First-principles data

Within DFT-r2SCAN, Pt₃GeSi₂ [No. 21] (remark: doubtful) is found to have a V/N of 16.0 Å3/atom.

the lanthanum manganese germanide LaMnGe [No. 129] was studied in TM, where its density of states within about 0.2 eV of the Fermi energy equals 0.742 states/eV per atom, its spin polarisation in the vicinity of the Fermi level equals -71.92 % and its maximum local spin moment equals 2.159 μB. As measured, LaMnGe (P4/nmm) has an ordered moment of 2.41 μB (for Mn, 280 K, neutron powder diffraction).

Within DFT-r2SCAN, intermetallic Nb₂Fe₃Co [No. 166] is found to have a theoretical bandgap of 0.00 eV.

Ba2ReH7 [Cm] (-1.6% biaxial strain in the (001) plane) was studied in vdW-DF3-opt2, where its theoretical bandgap equals 1.31 eV.